When VRhSn in F-43m is calculated with SCAN, the mean atomic volume is 17.9 Å³/atom. We ran optB86b-vdW on Ni₂AgAl₃ in Cmmm and found that its mean atomic volume is 13.3 Å³/atom. When SrCd₂O₃ in Immm is calculated with LDA, the mean atomic volume is 14.3 Å³/atom. When W₃VSe₄Te₄ in Pmm2 is calculated with rVV10, the mean atomic volume is 24.0 Å³/atom. We ran BEEF-vdW on BaCa₃MgTe₅ in Cm and found that its mean atomic volume is 34.5 Å³/atom. We ran MACE-MPA-0 (machine-learned potential) on Ga₄PN₂Sb in P-4m2 and found that its mean atomic volume is 17.6 Å³/atom. We ran PBEsol on GaPbIO6 in P312 (-0.5% biaxial strain in the (0001) plane) and found that its mean atomic volume is 13.8 Å³/atom. When ordered Sn₀.₅Ge₀.₂Si₀.₃ in R3m (pressurized to 3 GPa) is calculated with rev-vdW-DF2, the mean atomic volume is 27.4 Å³/atom. We ran r2SCAN on NbOsSb in F-43m and found that its mean atomic volume is 19.9 Å³/atom. We ran PBEsol on TiPd₆In in P4/mmm and found that its mean atomic volume is 15.0 Å³/atom. When LuB in P2₁/m is calculated with MS-PBEl, the mean atomic volume is 16.5 Å³/atom. When Rh₃PtGa₂ in P2/m is calculated with HSE06, the mean atomic volume is 13.9 Å³/atom. We ran PBEsol on Sc₂InGaN₄ in Amm2 and found that its mean atomic volume is 13.8 Å³/atom. When TaMo₃Se₇Te in P3m1 (pressurized to 4.5 GPa) is calculated with r2SCAN+D3(BJ), the mean atomic volume is 19.8 Å³/atom. When palmierite-type Ba₃V₂O₈ (pressurized to 4 GPa) is calculated with r2SCAN+SOC, the mean atomic volume is 15.2 Å³/atom. When Ba3V2O8 (R-3m) at ambient pressure is measured, the volume is 15.70 Å³/atom (diffraction). We ran vdW-DF3-opt2 on SiP in R3m (pressurized to 2 GPa) and found that its mean atomic volume is 19.3 Å³/atom. Measurements on SiP (Cmc21) at ambient pressure find a volume of 20.64 Å³/atom (293 K, diffraction). When LiYCu₄ in F-43m is calculated with r2SCAN-L, the mean atomic volume is 15.1 Å³/atom. We ran HSE06 on TaTi₂Mo₃Al₂ in C2 and found that its mean atomic volume is 15.7 Å³/atom. When ordered InP₀.₄As₀.₆ in R3m is calculated with PET-MAD-S 1.6 (machine-learned potential), the mean atomic volume is 27.3 Å³/atom. When CoZn₅ in R32 is calculated with HSE06, the mean atomic volume is 13.3 Å³/atom. When ordered ZrIn₀.₅Ga₀.₅ in P4/mmm is calculated with HISS, the mean atomic volume is 20.1 Å³/atom. We ran r2SCAN+D3(BJ) on WSSe in R3m (pressurized to 2 GPa) and found that its mean atomic volume is 18.4 Å³/atom. When Ti2NbMoAl4 in Pmmm is calculated with SevenNet-0 (machine-learned potential) (remark: doubtful: it relaxed to a cell whose proportions differ from the given one's by over 8%), the mean atomic volume is 16.1 Å³/atom. When ThCr2Si2-type LaCo₂P₂ is calculated with r2SCAN, the mean atomic volume is 15.9 Å³/atom.